Computed values

Formula & Symmetry & System & Theory & Volume [Å³ per atom] & measured \\
\hline
V$_{4}$TiSi$_{3}$ & I4/mcm & - & MACE-MPA-0 (machine-learned potential) & 13.4 & - \\
tetragonal HfO$_{2}$ & - & - & PET-OMAD-S (machine-learned potential) & 10.9 & HfO2 (P21/c): volume 11.53 Å³/atom (diffraction) \\
Zn$_{2}$MgO$_{3}$ & Cmc2$_{1}$ & -3% biaxial strain in the (001) plane & DFT-PBEsol & 11.5 & - \\
NbTaCN & Pmm2 & +2% uniaxial strain along [010] & PET-OMat-S (machine-learned potential) & 11.5 & - \\
rhombohedral LaOF & R-3m & - & SevenNet-l3i5 (machine-learned potential) & 16.2 & volume 15.96 Å³/atom (diffraction) \\
antiperovskite Cr3GaN & Pm-3m & - & DFT (r2SCAN) & 11.0 & - \\
Cu$_{10}$HfSr & P6/mmm & - & DFT-PBEsol & 14.1 & - \\
Ga$_{5}$YN$_{6}$ & P$\bar{3}$m1 & - & DFT-PBEsol & 10.2 & - \\